First-principles data

[revPBE] hexagonal close-packed Ag: volume = 19 Å^3/atom [measured: volume 17.81 Å³/atom (diffraction)]
[MACE-MPA-0 (machine-learned potential)] Na₄ClF₃ (Pm-3m) (remark: doubtful: the cell and its end members may not have kept one structure): excess enthalpy over a mechanical mixture of Fm-3m NaF and Fm-3m NaCl = 108.9 meV atom⁻¹
[DFT (r2SCAN)] tetragonal TlSe (I4/mcm), (101) surface, 8.1 Å film: average distance from each atom to its closest neighbor = 2.747 Å, slab thickness between the outermost nuclei = 6.273 Å, shortest interatomic contact = 2.495 Å
[DFT-LDA] Li₄SO (P4/mmm): theoretical bandgap = 2.6 eV
[DFT (PBE)] fcc Rh: density of states N(E) averaged over approximately EF ± 0.2 eV = 1.265 states/eV per atom, mean Fermi speed = 6.232 10⁵ m/s
[DFT-LDA] (001)-oriented Sc₂InN₃ surface (Immm), t_film = 4.8 Å: electron work function = 4.0 eV
[DFT (PBEsol)] GeSi₅ (Pmma), B_Si center (site 2 of 5), 1 in every 40 substituted: substitution energy = 0.8 eV
[HSE06@PBE] HfGeO4 (I-4m2), (100) surface, 5.7 Å film: VBM depth below vacuum = 7.7 eV
[DFT (PBEsol)] ZrTa₅C₆ (P-3m1), B_C center (site 1 of 3), 1 in every 24 substituted: substitution energy = 0.1 eV
[HSE06@PBE] 2H-MoTe₂ (P6₃/mmc), nanosheet, 4L: theoretical bandgap = 1.2 eV [measured: MoTe2 (P63/mmc): optical gap 1.1 eV (monolayer, direct)]
[DFT (PBE)] (100)-oriented Pt₂InAs surface (Pmn2₁), t_film = 3.7 Å: electron work function = 4.3 eV
[DFT (PBEsol)] InGa3P4 (R3m), S substituting for P (site 1 of 4), 25% S: unit cell dimension a = 4.029 Å, unit-cell edge length c = 37.23 Å, mean distance between the dopant and its 4 nearest neighbours = 2.388 Å, volumetric strain based on volume per atom = 2.060 %